Calculated properties

TiSSe, freestanding sheet, on the lattice of SnSSe / WC / computed Eg^dir: 0.351 eV
orthorhombic BiSbO4 in No. 65, +2.4% uniaxial strain along [001], other dimensions held / GW (G0W0 from PBE) / computed Eg^dir: 2.478 eV
trigonal ZnGeN2 in No. 156 / HSE06 / computed Eg^dir: 0.339 eV [experiment: ZnGeN2 (beta-NaFeO2-type orthorhombic, Pna21): band gap = 3.4 eV (powder, UV-vis diffuse reflectance)]
spinel Y2CdS4 in Fd-3m, -1.5% biaxial strain in the (001) plane / PBEsol / computed Eg^dir: 0.943 eV
orthorhombic LaYAl2O6 in No. 44 / LDA (VWN) / computed Eg^dir: 4.077 eV
rhombohedral GeSi3 in No. 160, -1.2% biaxial strain in the (0001) plane / PBEsol / computed Eg^dir: 1.223 eV
CdHgSTe in P3m1, +1.2% uniaxial strain along [0001] / HSE06 / computed Eg^dir: 0.325 eV
spinel CdAl2O4 in Fd-3m, +0.8% uniaxial strain along [001] / PBEsol / computed Eg^dir: 2.729 eV
FeTa2O6 in P42/mnm, no spin / PBEsol+U / computed Eg^dir: 1.406 eV
trigonal ScAl4GaN6 in No. 156 / PBEsol / computed Eg^dir: 3.053 eV
tetragonal SnZnO2 in No. 99 / HSE06@PBE / computed Eg^dir: 2.492 eV
rhombohedral SnSi6C7 in No. 160, +2% biaxial strain in the (11-20) plane / LDA / computed Eg^dir: 2.244 eV
hexagonal MoSi2 / PBEsol (remark: doubtful: the gap is so narrow that the bands may be crossed or inverted) / computed Eg^dir: 0.519 eV
trigonal Mo2S3Se in No. 156 / GW (G0W0 from PBEsol) / computed Eg^dir: 1.752 eV
zinc-blende CdS in No. 216, +3% biaxial strain in the (111) plane / RPBE+D3 / computed Eg^dir: 1.018 eV [experiment: unstrained CdS (sphalerite, F-43m): band gap = 2.42 eV (298 K)]
HfZrSnS6, sheet, +1.2% biaxial strain in its plane / HSE06 / computed Eg^dir: 1.914 eV